Calculated properties

| compound | space group | system | functional | remark | result | experiment |
|---|---|---|---|---|---|---|
| TiAg3 | Fm-3m, no. 225 | - | r²SCAN | - | cell length a 6.474 angstrom; theoretical density 9.095 g/cm^3; average nearest-neighbour interatomic distance 2.803 angstrom; mean nearest-neighbour (NN) distance of silver for a coordination number of 8 2.803 angstrom | - |
| MgAgCu2 | I4/mmm, no. 139 | (100)-oriented surface, 9.6 Å film | EAM (force field) | - | E_surf 0.91 J m⁻² | - |
| AgInTe2 | I-42d, no. 122 | - | GGA-PBEsol | - | formation energy per atom -0.22 eV/atom | formation enthalpy = -115 kJ/mol (at 298 K, by electromotive force measurements) |
| Ti3Zn2N | P4_132, no. 213 | (001)-oriented surface, 10.1 Å film | PET-MAD-S 1.6 (machine-learned potential) | - | E_surf 2.40 J m⁻² | - |
| RbSeS2 | P1, no. 1 | - | r²SCAN | doubtful: it relaxed to a cell whose proportions differ from the given one's by over 8% | static relative permittivity 8.9 | - |
| Mn3Co5 | Pmm2, no. 25 | - | MEAM (force field) | - | Hill-averaged shear modulus G_H 60.35 GPa; Hill-averaged Young's modulus 162.3 GPa; max. Γ phonon freq. (computed cell) 256.9 cm^-1; Poisson's ratio from the Hill-averaged bulk and shear moduli 0.345; aggregate compressional wave velocity V_P 5.528 km s⁻¹; polycrystalline transverse sound velocity 2.689 km s⁻¹ | - |
| Zr7CN6 | C2/m, no. 12 | neutral N vacancy (site 1 of 3), 42-atom cell, from the pure elements | HSE | doubtful: it includes the strain energy of another functional's geometry | E_form 3.21 eV | - |
| MnNi3Zn2 | P4/mmm, no. 123 | Al at the Zn position, 1 in 8 | BEEF-vdW | - | DOS within ~0.4 eV of E_F 0.543 states/eV per atom; spin polarization around the Fermi energy -14.68 %; cell spin magnetic moment 17.93 μB; largest local spin magnetic moment μ_spin 3.491 μB | - |
| Pd2Zn3 | R-3m, no. 166 | In at the Zn position (next to 6 Pd and 8 Zn), 1 in 21 | r²SCAN | - | substitutional energy 0.23 eV | - |
| BeZnCd8S4Te6 | Pm | - | PET-OMat-S (machine-learned potential) | - | Hill-averaged shear modulus G_H 16.27 GPa; Hill-averaged Young's modulus 43.22 GPa; max. Γ phonon freq. (computed cell) 539.8 cm^-1; mixing energy relative to BeCd4S2Te3 and ZnCd4S2Te3 in the R3m structure -1.432 meV per atom; Poisson's ratio from the Hill-averaged bulk and shear moduli 0.328; aggregate compressional wave velocity V_P 3.508 km s⁻¹ | - |
| Au4Cu | I4/m | (100) surface, 12.8 Å film | PET-OMat-S (machine-learned potential) | - | E_surf 1.04 J m⁻² | Cu0.2Au0.8 (alloy): mean surface energy = 1.14 J/m² (1123 K) |
| cinnabar (HgS) | P3_221, no. 154 | Nb at the Hg position, 1 in 12 | r2SCAN+rVV10 | doubtful | substitutional energy 0.18 eV | - |
| Sc4As3Se | Pm-3m, no. 221 | - | MS2 | - | formation energy per atom -1.57 eV/atom | - |
| HfZr12Zn3 | P4/mmm, no. 123 | neutral Zr-on-Zn antisite defect (site 1 of 2), 32-atom cell, from the pure elements | HSE | doubtful: it includes the strain energy of another functional's geometry | E_form 1.40 eV | - |
| Cu2InSn | Pmmn, no. 59 | (100)-oriented surface, 8.2 Å film | HSE | doubtful: it includes the strain energy of another functional's geometry | E_surf 0.87 J m⁻² | - |
| CdHgZn2Se4 | P1 | Ga substituting for Zn (site 2 of 2), 1 in 8 | HSE | doubtful: it includes the strain energy of another functional's geometry | substitutional energy 1.36 eV | - |
| Ca2SnGeTe4 | P2/m | neutral Te-on-Ge antisite, 32-atom cell | r2SCAN+rVV10 | - | calculated max. energy gap near E_F 0.483 eV; calculated electronic gap between occupied and empty levels 0.483 eV | - |
| KPbF2Br | Cmcm | (100) surface, 11.9 Å film | HISS | - | ionization potential (IP) 7.39 eV | - |
| Cd2HgSeTe2 | P3m1 | Sb substituting for Se (site 1 of 2), 1 in 6 | r2SCAN+D3(BJ) | - | substitutional energy 2.13 eV | - |
| La2Ir4AsP3 | P-4m2, no. 115 | neutral Ir vacancy (site 3 of 3), 30-atom cell | r2SCAN+D3(BJ)-ATM | - | DOS within ~0.4 eV of E_F 0.446 states/eV per atom | - |
| NbCr | Pm-3m, no. 221 | - | HSE | - | DOS within ~0.4 eV of E_F 0.834 states/eV per atom | - |
| CaScCu2Ge2 | P-3m1, no. 164 | (11-20)-oriented surface, 6.3 Å film | HSE | - | DOS within ~0.2 eV of E_F 0.466 states/eV per atom | - |
| Pd8SbSe2 | C2/m, no. 12 | (100)-oriented surface, 20.9 Å film | vdW-DF2 | - | E_vac − E_F 4.90 eV | - |
| Mn6CN2 | P-31m, no. 162 | Cl at the N position, 1 in 6 | DFT-LDA | doubtful: it includes the strain energy of another functional's geometry | substitutional energy 6.48 eV | - |
| InGa2P2Sb | Cm, no. 8 | - | GGA-PBEsol | without LO-TO splitting | highest phonon wavenumber at q = 0 (without LO–TO splitting) 358 cm^-1 | - |
| W3CoB3 | Cmcm | Nb substituting for W (15-fold site), 1 in 18 | r²SCAN | - | DOS within ~0.4 eV of E_F 0.419 states/eV per atom | - |
| Au8Ag | - | (110) film, about 12 Å thick ({100} on the underlying cubic axes) | HSE | - | E_vac − E_F 4.92 eV | - |
| Ti3HfCN3 | Amm2, no. 38 | - | r2SCAN+SOC | doubtful: it includes the strain energy of another functional's geometry | formation energy per atom -1.72 eV/atom | - |
| HgGaTeI | - | sheet | HSE | doubtful | CBM depth below vacuum 3.62 eV | - |
| La2Rh2Pd | P4/mbm, no. 127 | - | GGA-PBEsol | - | volume per atom 20.9 Å³ per atom | - |
| KBPO4F | Cc, no. 9 | Al at the B position, 1 in 6 | r2SCAN+SOC | - | calculated max. energy gap near E_F 6.573 eV; calculated electronic gap between occupied and empty levels 6.573 eV | - |
| Al5N4As | Cm, no. 8 | In at the Al position (next to 4 N), 1 in 15 | HSE | - | DOS within ~0.4 eV of E_F 0.068 states/eV per atom | - |